DFT results

formula & space group & case & theory & remark & result & experiment \\
\hline
NbS$_{2}$ & R$\bar{3}$m & uniaxially strained by +4.5% along [1$\bar{1}$00], zero transverse strain & GFN1-xTB (tight binding) & - & density of electronic states g(E) within roughly 0.2 eV on either side of the Fermi level 1.178 states/eV per atom; average electron speed at the Fermi level 1.728 10⁵ m/s; strain energy 8.113 meV per atom; uniaxial stress (tension positive) 3.177 GPa & - \\
Hg$_{3}$Cu$_{7}$ & C2/m & - & SOGGA11 & - & density of electronic states g(E) within roughly 0.2 eV on either side of the Fermi level 0.290 states/eV per atom & - \\
Mo3Ta5 & P4/mmm & - & GGA-PBEsol & - & density of electronic states g(E) within roughly 0.2 eV on either side of the Fermi level 0.869 states/eV per atom & - \\
Mo5Ni2 & C2/m & at 9 GPa & r²SCAN & - & density of electronic states g(E) within roughly 0.2 eV on either side of the Fermi level 0.756 states/eV per atom & - \\
Rh$_{3}$IrAl$_{4}$ & P4/mmm & - & vdW-DF-cx & - & density of electronic states g(E) within roughly 0.2 eV on either side of the Fermi level 0.306 states/eV per atom & - \\
Zr$_{4}$C$_{3}$O & R$\bar{3}$m & - & GGA-PBEsol & - & density of electronic states g(E) within roughly 0.2 eV on either side of the Fermi level 0.328 states/eV per atom & - \\
VNb$_{2}$Mo$_{4}$ & R3m & - & r²SCAN & - & density of electronic states g(E) within roughly 0.2 eV on either side of the Fermi level 0.895 states/eV per atom & - \\
Sc$_{5}$BiSe$_{4}$ & Immm & - & HSE06 & - & density of electronic states g(E) within roughly 0.2 eV on either side of the Fermi level 0.463 states/eV per atom & - \\
LaMnGe & P4/nmm & uniaxial strain ε = -2% along [001] & LDA & - & density of electronic states g(E) within roughly 0.2 eV on either side of the Fermi level 1.147 states/eV per atom; spin polarization P close to the Fermi level -43.73 %; max. atomic spin moment m$_{s}$ 1.387 μB; MCA energy (positive for easy-axis anisotropy) 0.164 meV per atom; magneto-crystalline anisotropy energy (MAE) per volume (positive values favour an easy axis) 1.347 MJ/m³; orbital moment m$_{orb}$ of the most strongly magnetic element 0.022 μB & unstrained LaMnGe (P4/nmm): ordered moment = 2.41 μB (for Mn, 280 K, neutron powder diffraction) \\
Mg$_{3}$La$_{3}$RuPd$_{2}$ & P$\bar{6}$2m & - & r²SCAN & - & density of electronic states g(E) within roughly 0.2 eV on either side of the Fermi level 0.664 states/eV per atom & - \\
FeCo$_{2}$PtNi$_{4}$ & Pmmm & - & r²SCAN+rVV10 & - & density of electronic states g(E) within roughly 0.2 eV on either side of the Fermi level 0.712 states/eV per atom; spin polarization P close to the Fermi level -56.73 %; max. atomic spin moment m$_{s}$ 3.052 μB & - \\
AgRu$_{7}$ & Fm$\bar{3}$m & lattice fixed to that of AgAl$_{7}$ & LDA & - & density of electronic states g(E) within roughly 0.2 eV on either side of the Fermi level 1.651 states/eV per atom & - \\
AgZn5 & Cmmm & -1.5% uniaxial strain along [010] & rev-vdW-DF2 & - & density of electronic states g(E) within roughly 0.2 eV on either side of the Fermi level 0.307 states/eV per atom & - \\
PtPdGe$_{2}$ & Pmn2$_{1}$ & +1.5% equibiaxial strain in (001) & HLE17 & - & density of electronic states g(E) within roughly 0.2 eV on either side of the Fermi level 0.285 states/eV per atom & - \\
PuRu$_{3}$B$_{2}$ & P6/mmm & - & HSE06 & - & density of electronic states g(E) within roughly 0.2 eV on either side of the Fermi level 0.601 states/eV per atom; spin polarization P close to the Fermi level 57.15 %; max. atomic spin moment m$_{s}$ 4.729 μB & - \\
Au$_{2}$CuIn & P4/mmm & - & PBEsol+SOC & - & density of electronic states g(E) within roughly 0.2 eV on either side of the Fermi level 0.296 states/eV per atom & - \\
Hf$_{2}$TiS$_{4}$Se$_{2}$ & P$\bar{3}$m1 & - & rev-vdW-DF2 & - & density of electronic states g(E) within roughly 0.2 eV on either side of the Fermi level 0.130 states/eV per atom & - \\
MgZr$_{2}$Mo & P4/mmm & uniaxial strain ε = +1.5% along [001] & r²SCAN & - & density of electronic states g(E) within roughly 0.2 eV on either side of the Fermi level 0.916 states/eV per atom; average electron speed at the Fermi level 3.217 10⁵ m/s; strain energy 0.682 meV per atom; uniaxial stress (tension positive) 0.699 GPa & - \\
In$_{2}$NAs & R3m & - & LDA & - & density of electronic states g(E) within roughly 0.2 eV on either side of the Fermi level 0.189 states/eV per atom & - \\
Pd$_{3}$Al$_{2}$Sn$_{3}$ & R$\bar{3}$m & lattice fixed to that of Pd$_{3}$In$_{2}$Sn$_{3}$ & rev-vdW-DF2 & - & density of electronic states g(E) within roughly 0.2 eV on either side of the Fermi level 0.383 states/eV per atom & - \\
NbAl$_{5}$ & R32 & - & HSEsol & - & density of electronic states g(E) within roughly 0.2 eV on either side of the Fermi level 0.178 states/eV per atom; G$_{Hill}$ 92.89 GPa; Hill-averaged Young's modulus 220.1 GPa; elastic constant C$_{11}$ 209.3 GPa; elastic constant C$_{12}$ 50.76 GPa; elastic constant C$_{13}$ 61.76 GPa & - \\
bcc Mo & - & under biaxial strain of -2.25% in the (111) plane, other dimensions fixed & GGA-PBEsol & - & density of electronic states g(E) within roughly 0.2 eV on either side of the Fermi level 0.603 states/eV per atom; average electron speed at the Fermi level 8.377 10⁵ m/s; strain energy 33.67 meV per atom; direction-averaged in-plane stress σ$_{ip}$ (positive for tension) -15.72 GPa & - \\
La$_{4}$Ga$_{2}$O & I4/mmm & - & r²SCAN & - & density of electronic states g(E) within roughly 0.2 eV on either side of the Fermi level 0.615 states/eV per atom & - \\
Pt$_{4}$BSi & C2/m & - & r²SCAN & - & density of electronic states g(E) within roughly 0.2 eV on either side of the Fermi level 0.138 states/eV per atom & - \\
TaZrInAl & P4mm & - & GGA-PBEsol & doubtful & density of electronic states g(E) within roughly 0.2 eV on either side of the Fermi level 0.558 states/eV per atom; average electron speed at the Fermi level 3.953 10⁵ m/s & - \\
Mo2RhAl & P4/mmm & - & LDA & doubtful: the average over energy may be far from the value at the Fermi level itself, and can even change the other way & density of electronic states g(E) within roughly 0.2 eV on either side of the Fermi level 0.717 states/eV per atom & - \\
EuHgPb & P6$_{3}$mc & - & r²SCAN & - & density of electronic states g(E) within roughly 0.2 eV on either side of the Fermi level 0.332 states/eV per atom; spin polarization P close to the Fermi level 75.10 %; max. atomic spin moment m$_{s}$ 6.564 μB & - \\
D019 WCo$_{3}$ & P6$_{3}$/mmc & - & LDA & - & density of electronic states g(E) within roughly 0.2 eV on either side of the Fermi level 0.999 states/eV per atom & - \\
Hf4FeCu3 & Pmmm & +2.4% biaxial strain in the (001) plane & r²SCAN & - & density of electronic states g(E) within roughly 0.2 eV on either side of the Fermi level 0.782 states/eV per atom; spin polarization P close to the Fermi level 21.28 %; max. atomic spin moment m$_{s}$ 1.517 μB & - \\
AlNb$_{4}$Mo$_{5}$ & P4/mmm & - & LDA & - & density of electronic states g(E) within roughly 0.2 eV on either side of the Fermi level 0.865 states/eV per atom & - \\
Ta5VCr2 & I4/mmm & - & r²SCAN+rVV10+SOC & - & density of electronic states g(E) within roughly 0.2 eV on either side of the Fermi level 1.284 states/eV per atom & - \\
Sc$_{5}$Ru$_{4}$In & P4/mmm & - & r²SCAN & - & density of electronic states g(E) within roughly 0.2 eV on either side of the Fermi level 0.545 states/eV per atom; G$_{Hill}$ 53.95 GPa; Hill-averaged Young's modulus 140.8 GPa; elastic constant C$_{11}$ 234.1 GPa; elastic constant C$_{12}$ 75.77 GPa; elastic constant C$_{13}$ 81.29 GPa & - \\